{"compound": "TlCuF₃", "space_group": "I4/mcm", "method": "HSE", "calculated bandgap energy [eV]": 3.66}
{"compound": "KPaVO₄", "space_group": "Imma", "method": "HSE", "calculated bandgap energy [eV]": 2.67}
{"compound": "AgAl₅S₈", "space_group": "F4̄3m", "method": "HSE", "calculated bandgap energy [eV]": 2.39}
{"compound": "K2FeC4O4", "space_group": "Fddd", "method": "r²SCAN", "calculated bandgap energy [eV]": 3.86}
{"compound": "HgGeTe", "space_group": "P3m1", "method": "HSE", "calculated bandgap energy [eV]": 0.00}
{"compound": "PtCuAu", "space_group": "Cmcm", "method": "HSE", "calculated bandgap energy [eV]": 0.00}
{"compound": "TlPuO3(SeO3)", "space_group": "P1", "method": "HSE", "calculated bandgap energy [eV]": 2.48}
{"compound": "NbCuP₂", "space_group": "Pnma", "method": "HSE", "calculated bandgap energy [eV]": 0.00}
{"compound": "ordered Cd₀.₅Zn₀.₅Se", "space_group": "P3m1", "lab value": "Cd0.5Zn0.5Se (alloy, F-43m): band gap = 2.1 eV (experimental value quoted from Adachi's 2009 compilation)", "method": "HSE", "calculated bandgap energy [eV]": 1.76}
{"compound": "C6H5FN2O", "space_group": "P21/c", "method": "r2SCAN+rVV10", "calculated bandgap energy [eV]": 2.90}
{"compound": "Mn₂Fe₅Si₈O₂₄", "space_group": "Pnnm", "method": "HSE", "calculated bandgap energy [eV]": 1.64}
{"compound": "SrZnSbF", "space_group": "P4/nmm", "method": "HSE", "calculated bandgap energy [eV]": 0.56}
{"compound": "Ba₈Pd₃Ag", "space_group": "R3̄m", "method": "r2SCAN+rVV10", "calculated bandgap energy [eV]": 0.00}
{"compound": "BaV₂MoO₈", "space_group": "C2/m", "method": "r2SCAN+U", "calculated bandgap energy [eV]": 1.26}
{"compound": "ScNi15Ge4", "space_group": "P4/mmm", "method": "r²SCAN", "calculated bandgap energy [eV]": 0.00}
{"compound": "CsH₂", "space_group": "C2/m", "method": "HSE", "calculated bandgap energy [eV]": 3.53}